DFT results

[SG4] Br1 H1 K2 O1 (space group P21/m): volume = 23.0 Å³/atom
[r2SCAN+D3(BJ)] Au1 N2 Te1 (space group P-1): volume = 25.7 Å³/atom
[r2SCAN+rVV10] Mg2In3 (space group R-3m): volume = 23.5 Å³/atom
[DFT-r2SCAN] R-Nb2O5: volume = 14.0 Å³/atom; vs observed: volume 14.64 Å³/atom (diffraction)
[DFT-r2SCAN] YMoN3 (space group C2/c): volume = 14.9 Å³/atom
[PET-OMat-S (machine-learned potential)] As1 Nb1 O5 (space group P4/n): volume = 13.4 Å³/atom
[DFT-PBEsol] Cd4 Se1 Te4 Zn1 (space group I-4m2): volume = 31.6 Å³/atom
[SevenNet-l3i5 (machine-learned potential)] Pb2 Ru1 (space group I4/mcm): volume = 22.6 Å³/atom
[r2SCAN+rVV10] Pb3 Se4 Sn1 (space group I4/mmm): volume = 28.4 Å³/atom
[DFT-r2SCAN] ScZnIn (space group P63mc): volume = 20.1 Å³/atom
[DFT-PBEsol] Ni1 O2 Rb3 (space group P42/mnm): volume = 23.4 Å³/atom
[DFT-HSE06] Br12 Cs4 Pb1 Sn3 (space group I4/m): volume = 40.1 Å³/atom